DFT results

Crystal & Symmetry & System & measured & Method & Remark & Result \\
\hline
NaMgBN2 & I-4m2 & - & - & PBEsol on HSE06 bands + SOC & - & spherically averaged electron mobility μn (300 K) 66.96 cm²/(V s); mobility of electrons within the basal plane at T = 300 K 70.29 cm²/(V s); μe,∥c (300 K) 60.31 cm²/(V s) \\
Ag3AsSe4 & No. 215 & - & - & PBEsol & - & lowest q = 0 optical phonon frequency ν_opt (minus sign if imaginary) 14.36 cm-1 \\
Fe3Se & No. 63 & - & - & SevenNet-0 (machine-learned potential) & doubtful: it relaxed to a cell whose proportions differ from the given one's by over 8% & K0 106 GPa \\
Rb2Li2CaZnSe4 & No. 21 & sheared by +2.25% between the [010] and [001] axes & - & PBEsol & - & total (electronic + ionic) dielectric constant 11 \\
YAl2 & No. 191 & - & - & MS-B86bl & - & mean atomic volume 21 Å³/atom \\
RuCoNiAl3 & No. 99 & under biaxial strain of +1% in the (001) plane & - & HSE12 & - & calculated Eg 0.0 eV \\
Zn2SnO4 & I41/amd & at 9 GPa & - & r²SCAN & - & mean atomic volume 10 Å³/atom \\
Ti5VC3N3 & No. 156 & - & - & PBEsol & - & near-Fermi-level density of states (DOS, window half-width ≈ 0.4 eV) 0.359 states/eV per atom; GH 210.6 GPa; modulus of elasticity (Hill average) 509.5 GPa; elastic stiffness coefficient c11 568.9 GPa; elastic stiffness coefficient c12 144.6 GPa; elastic stiffness coefficient c13 164.3 GPa \\
CaPdAl6 & No. 123 & under biaxial strain of -0.8% in the (001) plane & - & LAK & - & near-Fermi-level density of states (DOS, window half-width ≈ 0.2 eV) 0.267 states/eV per atom \\
RbCO3 & No. 167 & biaxially strained by -3.6% in the (11-20) plane, cell otherwise fixed & - & r²SCAN & - & strain energy 6.025 meV/atom; half-trace of the in-plane stress tensor (compression negative) -1.490 GPa \\
Rh3Cu & No. 123 & in the unit cell of Ag3Cu & - & PBEsol & doubtful & mean magnitude of the group velocity on the Fermi surface 3.251 10⁵ m/s \\
ThIn2F6 & No. 189 & - & - & SCAN+rVV10 & - & mean atomic volume 17 Å³/atom \\
V2AgGa & P4/mmm & - & - & r²SCAN & - & enthalpy of formation 0.1 eV per atom \\
MgHgS2 & No. 160 & at 3 GPa & - & HSE06 & - & calculated smallest direct gap 1.769 eV \\
Zn3BiClI2 & Pm & - & - & r²SCAN & - & mean atomic volume 33 Å³/atom \\
AgCo2Al3 & No. 123 & - & - & PBEsol & - & K0 151 GPa \\
LiPdGa2 & No. 225 & - & - & PET-OMat-S (machine-learned potential) & - & enthalpy of formation -0.5 eV per atom \\
NbNi2Si2 & No. 139 & - & - & N12 & - & enthalpy of formation -0.8 eV per atom \\
GeSbSe3 & No. 148 & under uniaxial strain of +1% in the [1-100] direction, other dimensions fixed & - & HSE06+D3(BJ) & - & calculated smallest direct gap 0.366 eV; strain energy 0.679 meV/atom; axial stress under uniaxial loading (tensile positive) 0.860 GPa \\
HfLi2 & No. 191 & - & - & r²SCAN & - & near-Fermi-level density of states (DOS, window half-width ≈ 0.2 eV) 0.610 states/eV per atom; mean magnitude of the group velocity on the Fermi surface 3.940 10⁵ m/s; unscreened plasma energy averaged over polarisation directions 4.028 eV; in-plane Drude plasma frequency 3.588 eV; Drude plasma frequency for light polarized along c 4.789 eV; ρ0λ averaged over transport directions 14.29 10⁻¹⁶ Ω m² \\
Mg3Ir2Ag & P4/mmm & - & - & r²SCAN & - & lattice constant a 3.183 Å; unit-cell parameter c 9.293 Å; D_calc 9.968 g/cc; average nearest-neighbor distance 2.689 Å \\
Co2Si2Ge & No. 164 & - & - & HSE06 & - & mean atomic volume 12 Å³/atom \\
Si7C & No. 115 & under biaxial strain of -2.4% in the (110) plane & - & LDA & - & mean atomic volume 16 Å³/atom \\
Mn3ZnC & No. 221 & under biaxial strain of +1.2% in the (110) plane & unstrained Mn3ZnC (Pm-3m): ordered moment 1.3 μB (powder, for Mn, 295 K, neutron diffraction) & PBEsol & - & near-Fermi-level density of states (DOS, window half-width ≈ 0.2 eV) 0.971 states/eV per atom; spin polarization near the Fermi level -21.88 %; largest atomic spin magnetic moment 1.906 μ_B; strain energy 2.001 meV/atom; half-trace of the in-plane stress tensor (compression negative) 2.361 GPa \\